{"compound": "pyrochlore Bi2Zr2O7", "method": "DFT-r2SCAN", "volume [Å³ per atom]": 14.0}
{"compound": "orthorhombic MnC6S", "space_group": "Amm2", "method": "r2SCAN+rVV10", "volume [Å³ per atom]": 13.4}
{"compound": "Heusler Fe2TiSn", "method": "DFT-r2SCAN", "volume [Å³ per atom]": 14.4, "experimental value": "volume = 14.01 Å³/atom (diffraction)"}
{"compound": "hexagonal GeSe", "space_group": "P63mc", "method": "optB86b-vdW", "volume [Å³ per atom]": 24.5, "experimental value": "GeSe (Pnma): volume = 22.57 Å³/atom (diffraction)"}
{"compound": "In4C", "space_group": "P-1", "method": "DFT-r2SCAN", "volume [Å³ per atom]": 24.4}
{"compound": "monoclinic LuCoC", "space_group": "P21/c", "method": "DFT-PBEsol", "volume [Å³ per atom]": 12.8}
{"compound": "orthorhombic La2Pd2S5", "space_group": "Amm2", "method": "r2SCAN+rVV10", "volume [Å³ per atom]": 22.2}
{"compound": "La3RhSe2", "space_group": "P-3m1", "method": "DFT-r2SCAN", "volume [Å³ per atom]": 28.4}